Experiment gives HfB2 (P6/mmm) at ambient pressure a volume of 9.90 Å³/atom (diffraction). PBEsol predicts that AlB2-type HfB2 (at 10 gigapascals) has an atomic volume of 9.4 Å³/atom.